Computed values

[LDA] Ga2Se2Te (space group Immm): lowest optical phonon at the zone centre (negative if imaginary) = -98.22 cm⁻¹
[LDA (VWN)+SOC] MoYB4 (space group P6/mmm): calculated band gap = 0.0 eV; vs expt.: MoYB4 (Pbam): band gap = 0.28 eV (resistivity vs temperature)
[GFN1-xTB (tight binding)] HfSi5C6 (space group R3): volume = 12 Å³/atom
[LDA] Co3Ni2Ag (space group P4/mmm): net moment = 1.0 μB/atom
[HISS] PbFe (space group P6/mmm): calculated band gap = 0.0 eV
[PET-MAD-S 1.6 (machine-learned potential)] niobium arsenide (space group I41md), under biaxial strain of -1.2% in the (100) plane: energy relative to the unstrained cell = 3.569 meV/atom, mean in-plane stress, positive in tension = -2.818 GPa
[MACE-MPA-0 (machine-learned potential)] Co2CuSi2 (space group P4/mbm): elastic constant C11 = 167.8 GPa, elastic constant C12 = 276.9 GPa, elastic constant C13 = 131.2 GPa, elastic constant C33 = 384.4 GPa, elastic constant C44 = 81.93 GPa
[SevenNet-l3i5 (machine-learned potential)] In2CuAgNi2 (space group P3m1), under biaxial strain of -1% in the (11-20) plane: volume = 15 Å³/atom
[PET-OMat-S (machine-learned potential)] RhIrW2 (space group Pmm2): volume = 15 Å³/atom
[PBEsol+SOC] Ag2FePd3 (space group P4/mmm): net moment = 0.6 μB/atom
[HSE06] Cd2Ge2PAs3 (space group C2): calculated smallest direct gap = 0.722 eV, hole mass (harmonic mean over directions) = 0.107 m_e
[AM05] AgAu4Ni (space group P4/mmm), [100]–[001] shear strain: +1.5%: density of states within about 0.2 eV of the Fermi level = 0.482 states/eV per atom
[r2SCAN] ordered MnIn0.5Ga0.5 (space group P4/mmm): lowest optical phonon at the zone centre (negative if imaginary) = 89.96 cm⁻¹
[HSE06+D3] VF5 (space group P4/n), at 3 GPa: calculated smallest direct gap = 5.388 eV
[r2SCAN] In2Al5As5Bi2 (space group R3m): lowest optical phonon at the zone centre (negative if imaginary) = 25.02 cm⁻¹, mean lattice thermal conductivity at 300 K = 11.67 W/(m K), lattice thermal conductivity across the c axis at 300 K = 14.11 W/(m K), lattice thermal conductivity along the c axis at 300 K = 6.798 W/(m K), mean lattice thermal conductivity at 300 K with a single isotope of each element = 11.68 W/(m K)
[PBEsol] C9Si (space group R3m): lowest optical phonon at the zone centre (negative if imaginary) = 226.7 cm⁻¹
[PBEsol+D3(BJ)] InCsF2Cl2 (space group P4/mmm): median energy of the optical transitions = 9.915 eV
[HSE06] monoclinic zirconia (space group P21/c), at 5 GPa: calculated smallest direct gap = 5.471 eV; vs expt.: ZrO2 (monoclinic, P21/c) at ambient pressure: smallest direct gap = 5.3 eV (electron energy loss spectroscopy)
[r2SCAN] SrO4 (space group P2/m): density of states within about 0.2 eV of the Fermi level = 1.276 states/eV per atom
[PBEsol] Cu8Pt3Ni (space group P-3m1): density of states within about 0.4 eV of the Fermi level = 0.443 states/eV per atom, shear modulus (Hill average) = 77.65 GPa, Young's modulus (Hill average) = 206.7 GPa, elastic constant C11 = 349.8 GPa, elastic constant C12 = 144.0 GPa, elastic constant C13 = 131.1 GPa
[HSE06] PtCu (space group P4/nmm) (remark: doubtful: the k-mesh, or the interpolation on it, may be too coarse): density of states within about 0.2 eV of the Fermi level = 0.331 states/eV per atom, mean Fermi velocity = 9.767 10⁵ m/s
[Stillinger-Weber (force field)] ordered HgSe0.75Te0.25 (space group P3m1) (remark: without LO-TO splitting): top optical phonon = 212 cm-1
[SCAN] AlPt3 (space group P-6m2): energy of formation = -0.6 eV/atom; vs expt.: AlPt3 (P4/mbm): formation enthalpy = -0.7255 eV/atom (quoted from the de Boer 1988 and Pretorius 1991 compilations)
[r2SCAN] ordered Ga0.2Al0.8P0.2As0.8 (space group Imm2), at 6 GPa: lattice constant a = 3.898 Å, lattice constant b = 19.48 Å, lattice constant c = 5.506 Å, density = 4.037 g/cm³, mean distance to the nearest neighbour = 2.370 Å, shortest distance from Ga to its first shell of neighbours = 2.344 Å
[WC] TaSc2LiO6 (space group R3), under biaxial strain of +2.25% in the (0001) plane: energy relative to the unstrained cell = 11.01 meV/atom, mean in-plane stress, positive in tension = 6.789 GPa
[TPSSh] AuGaS2 (space group Cc): calculated smallest direct gap = 2.470 eV
[HSE06] Nb3Rh (space group Pm-3n), +0.5% uniaxial strain along [110]: lowest optical phonon at the zone centre (negative if imaginary) = 111.0 cm⁻¹
[HSE06] lutetium tantalate (space group P2/c): energy of formation = -3.4 eV/atom
[HSE06] Ta3Ag (space group Pm-3n): calculated band gap = 0.0 eV
[r2SCAN] PdLaP (space group I41md): volume = 21 Å³/atom
[PBEsol] Ta2ScLuO8 (space group C2), using the YLuTa2O8 cell parameters: lowest optical phonon at the zone centre (negative if imaginary) = 92.16 cm⁻¹, mean electronic relative permittivity = 5.054, long-wavelength refractive index (mean over directions) = 2.248
[r2SCAN] GaIn2Ag3S6 (space group C2/m): energy of formation = -0.5 eV/atom